According to DFT-PBE, TiTe [Fm-3m, No. 225] (remark: not the ground state; doubtful) has a mean Fermi velocity of 2.543 10⁵ m/s.
According to PET-MAD-S 1.6 (machine-learned potential), BaSnZr2O6 [Pmm2, No. 25] ((001) plane strained biaxially by +0.5%) has a volume of 14.8 Å³ per atom.
According to r²SCAN+D3(BJ), SnPtS4 [P3m1, No. 156] has a shear modulus (Hill average) of 26.62 GPa, a Young's modulus (Hill average) of 66.18 GPa, an elastic constant C11 of 166.1 GPa, an elastic constant C12 of 46.54 GPa and an elastic constant C13 of 15.63 GPa.
At the SevenNet-0 (machine-learned potential) level, Pb2ZrHfO6 [R3m, No. 160] shows a lowest optical phonon at the zone centre (negative if imaginary) of -74.21 cm⁻¹.
At the DFT-PBEsol level, Mg6S5Te [P3m1, No. 156] shows an electron effective mass of 0.25 electron masses.
According to DFT-r2SCAN, Pd3Nb2S8 [Pbam, No. 55] (in the unit cell of Pd3Nb2Se8) (remark: doubtful: a control may not isolate what it is meant to, or may not be quite as described) has a theoretical smallest direct gap of 1.204 eV.
According to DFT-PBE, Co3Ni2Si10 [C2/m, No. 12] ((001) plane strained biaxially by -2.4%) has a lattice constant a of 12.31 Å, a lattice constant b of 3.709 Å, a lattice constant c of 9.363 Å, a density of 5.035 g/cm³, a mean distance to the nearest neighbour of 2.290 Å and a shortest distance from Ni to its first shell of neighbours of 2.299 Å.
At the SevenNet-0 (machine-learned potential) level, LaScHf2O7 [Immm] (C2 order with 67% unlike pairs) (remark: doubtful: the cells may differ in a second way, such as a distortion that only some of them made, so their differences needn't come from the stated change) shows a formation energy of -3.53 eV per atom.
At the DFT-PBE level, Co2NiSi6 [I4/mmm] (+1% uniaxial strain along [110]) shows a lattice constant a of 3.811 Å, a lattice constant c of 16.08 Å, a density of 4.909 g/cm³, a mean distance to the nearest neighbour of 2.316 Å, a shortest distance from Si to its first shell of neighbours of 2.304 Å and a longest distance from Si to its first shell of neighbours of 2.347 Å.
According to DFT-PBE, rock-salt ScP [Fm-3m, No. 225] has a density of 3.359 g/cm³, a mean distance to the nearest neighbour of 2.657 Å, a lattice constant a of 5.315 Å and a mean distance from the P site to its 6 nearest neighbours of 2.657 Å. Experiment gives it a density of 3.365 g/cm³ (NaCl type, powder, x-ray density) and a = 5.312 Å (X-ray diffraction).
According to MACE-MPA-0 (machine-learned potential), CoAgCu3 [Imm2, No. 44] (uniaxially strained by -0.5% along [010]) has an energy relative to the unstrained cell of 0.048 meV/atom and a uniaxial stress, positive in tension of -0.223 GPa.
According to DFT-PBEsol, La2PdAuSi4 [Amm2, No. 38] (in the unit cell of La2PdCoSi4) has a density of states within about 0.2 eV of the Fermi level of 0.503 states/eV per atom.